Mg2SiO4 (Pnma): calculated and measured properties

### Band gap
| source | value | notes |
|---|---|---|
| HSE | 6.01 eV | calculated |
| r²SCAN | 5.01 eV | calculated |
| measured | 8.7 eV | forsterite, 300 K, normal-incidence specular reflectance |
| measured | 7.8 eV | forsterite |
| measured | 8.8 eV | forsterite, olivine, approximate |

### Density
| source | value | notes |
|---|---|---|
| r²SCAN | 3.64 g/cm³ | calculated |
| measured | 3.21 g/cm³ | orthorhombic, 298 K |
| measured | 3.22 g/cm³ | forsterite, theoretical density |
| measured | 3.224 g/cm³ | forsterite, single crystal, 298 K |

### Volume
| source | value | notes |
|---|---|---|
| r²SCAN | 9.17 Å³/atom | calculated |
| measured | 10.31 Å³/atom | 77 K, diffraction |